First-principles data

## Ag24P36H in C2/m
DFT (r2SCAN) results
remark: the magnetic order is undecided
magnetization M: 0.02 μ_B/atom

## MgZn2S3 in Cc, no. 9
DFT (r2SCAN) results
magnetization M: 0.00 μ_B/atom

## ErAl2 in Fd-3m
DFT (r2SCAN) results
remark: 4f moments left out
magnetization M: 0.00 μ_B/atom
experimental value: net moment 2.57 μB/atom (in a field of 7 T along [111], at 2 K, by dc magnetometry, on a single crystal)

## Ba2Pt in R-3m
DFT (r2SCAN) results
magnetization M: 0.00 μ_B/atom

## CaSb2Te4 in R-3m, no. 166
hybrid DFT (HSE06) results
magnetization M: 0.00 μ_B/atom

## CdBe2S3 in Fdd2
r2SCAN+rVV10 results
magnetization M: 0.00 μ_B/atom

## Ti4InC2 in Cmcm, no. 63
DFT (r2SCAN) results
remark: the magnetic order is undecided
magnetization M: 0.00 μ_B/atom

## TbPd3Au2 in Cmmm, no. 65
DFT (r2SCAN) results
remark: 4f moments left out
magnetization M: 0.00 μ_B/atom

## Rb2AgIn7 in P-4m2, no. 115
DFT (r2SCAN) results
magnetization M: 0.00 μ_B/atom

## RbMgAsO4·6H2O in Pmn21
HSE06+D3 results
magnetization M: 0.00 μ_B/atom

## Ta16CdC8As7 in P-6m2, no. 187
DFT (r2SCAN) results
magnetization M: 0.00 μ_B/atom

## V7Mo in R-3m
DFT (r2SCAN) results
magnetization M: 0.00 μ_B/atom